Calculated properties

1. Sb4Se3Te3 (P-1, triclinic): GGA-PBEsol formation energy -0.18 eV per atom
2. NaGdSSe (R3m): SevenNet-0 (machine-learned potential) formation energy -1.78 eV per atom
3. Ga3AlO6 (R3): SevenNet-l3i5 (machine-learned potential) formation energy -2.11 eV per atom
4. Ta3Cr2NbC6 (Pmm2): LDA (remark: doubtful: it includes the strain energy of another functional's geometry) formation energy -0.37 eV per atom
5. cesium tin(IV) iodide (Cs2SnI6) (Fm-3m, cubic): PBE+D3 (remark: doubtful: it includes the strain energy of another functional's geometry) formation energy -1.26 eV per atom
6. HfO8Sn3 (Pmmm, orthorhombic): GGA-PBE (remark: doubtful: it includes the strain energy of another functional's geometry) formation energy -2.11 eV per atom
7. FeB-type TiSi (Pnma): GGA-PBE (remark: doubtful: it includes the strain energy of another functional's geometry) formation energy -0.77 eV per atom [observed: formation enthalpy -143 kJ/mol (mass spectrometry)]
8. Hf2NiPtGe2 (P-4m2): PET-OMat-S (machine-learned potential) formation energy -0.84 eV per atom
9. silica (SiO2) (Cc, monoclinic): GGA-PBE formation energy -2.81 eV per atom [observed: formation enthalpy -907.4 kJ/mol (298.15 K, assessed thermochemical data)]
10. TiSSe (P3m1): PET-OMAD-S (machine-learned potential) (remark: doubtful: it includes the strain energy of another functional's geometry) formation energy -1.26 eV per atom
11. Bi4Sb4S6Te5Se (Pm): PBE+D3(BJ) formation energy -0.25 eV per atom
12. CHgSeSi (R3m, rhombohedral): PET-MAD-S 1.6 (machine-learned potential) (remark: doubtful: it includes the strain energy of another functional's geometry) formation energy 0.67 eV per atom
13. Hf2N4TiZr (C2/m, monoclinic): GGA-PBEsol formation energy -1.88 eV per atom
14. Pt3S5Se, 2D form: PET-MAD-S 1.6 (machine-learned potential) formation energy -0.46 eV per atom
15. As2PbSi (R3m, rhombohedral): GGA-PBE (remark: doubtful: it includes the strain energy of another functional's geometry) formation energy 0.10 eV per atom
16. Al5Co4NbTi2 (Pm, monoclinic): r²SCAN formation energy -0.26 eV per atom
17. PtNiCuAl3 (R3m): LDA (remark: doubtful: it includes the strain energy of another functional's geometry) formation energy -0.33 eV per atom
18. Al6As8GaIn (Imm2, orthorhombic): GGA-PBE (remark: doubtful: it includes the strain energy of another functional's geometry) formation energy -0.42 eV per atom
19. Al2NP (P3m1, trigonal): PBEsol+D3 (remark: doubtful: it includes the strain energy of another functional's geometry) formation energy -0.71 eV per atom
20. CsCl-type LiAg (Pm-3m): GGA-PBE (remark: doubtful: it includes the strain energy of another functional's geometry) formation energy -0.21 eV per atom
21. AgInSn (P3m1, trigonal): GGA-PBE formation energy 0.05 eV per atom
22. CdMgSe2 (I-42d, tetragonal): PBE+D3(BJ) (remark: doubtful: it includes the strain energy of another functional's geometry) formation energy -0.90 eV per atom
23. BiLi2NbO6 (R-3, rhombohedral): GGA-PBEsol formation energy -1.91 eV per atom
24. AsBInN (R3m, rhombohedral): GGA-PBEsol formation energy -0.13 eV per atom
25. In4SSeTe2 (Pm, monoclinic): MACE-MPA-0+D3(BJ) (machine-learned potential) formation energy -0.39 eV per atom
26. M'-type yttrium tantalate: GGA-PBE (remark: doubtful: it includes the strain energy of another functional's geometry) formation energy -3.25 eV per atom [observed: formation enthalpy -2067 kJ/mol, or -3.571 eV/atom (M' monoclinic, powder, 298 K, oxide melt solution calorimetry with literature oxide enthalpies)]
27. Hf4PtS8Te2, 2D form: r²SCAN+rVV10 formation energy -1.31 eV per atom
28. CoFeNiW (Cmme, orthorhombic): GGA-PBE (remark: doubtful: it includes the strain energy of another functional's geometry) formation energy -0.01 eV per atom
29. Al6NbTa (C2/m, monoclinic): SevenNet-0 (machine-learned potential) formation energy -0.37 eV per atom
30. Hf3S7SeZr, 2D form: PET-OMat-S+D3(BJ) (machine-learned potential) formation energy -1.56 eV per atom
31. zinc-blende cadmium selenide: RPBE (remark: doubtful: it includes the strain energy of another functional's geometry) formation energy -0.57 eV per atom [observed: CdSe (P63mc): formation enthalpy -143 kJ/mol, or -0.741 eV/atom (298 K, experimental value quoted from handbooks)]
32. cadmium chloride (CdCl2) (R-3m, rhombohedral), 2D form, 1L: LDA (remark: doubtful: it includes the strain energy of another functional's geometry) formation energy -1.21 eV per atom